Calculated properties

| formula | symmetry | theory | result | expt. |
|---|---|---|---|---|
| Ca$_{2}$Pd$_{2}$O$_{5}$ | Pm, No. 6 | DFT-r2SCAN | theoretical minimum vertical gap between the valence and conduction bands 0.22 eV | - |
| HgV$_{2}$O$_{6}$ | Pbcn, No. 60 | DFT-HSE06 | theoretical minimum vertical gap between the valence and conduction bands 3.44 eV | - |
| Ga$_{2}$CrO$_{5}$ | P$\bar{1}$, No. 2 | r²SCAN+U | theoretical minimum vertical gap between the valence and conduction bands 0.74 eV | - |
| BN | P63mc | HSE06+D3 | theoretical minimum vertical gap between the valence and conduction bands 9.22 eV; ρ 3.59 g/cm3; ΔE vs. competing phases 8 meV/atom | BN (hexagonal (h-BN), P63/mmc): smallest direct gap = 6.4 eV (film, 300 K, photocurrent spectroscopy); BN (phase not stated): density = 2.27 g/cm³ (ceramic) |
| BaHfSe$_{3}$ | Pnma, No. 62 | r²SCAN+rVV10 | theoretical minimum vertical gap between the valence and conduction bands 0.69 eV | - |
| TeO$_{2}$F | Imm2, No. 44 | DFT-r2SCAN | theoretical minimum vertical gap between the valence and conduction bands 3.12 eV | - |
| CsAgI$_{2}$ | I4/mcm, No. 140 | DFT-HSE06 | theoretical minimum vertical gap between the valence and conduction bands 3.69 eV | - |
| Cu$_{3}$Zn$_{2}$O$_{5}$ | C2/m, No. 12 | DFT-r2SCAN | theoretical minimum vertical gap between the valence and conduction bands 1.19 eV | - |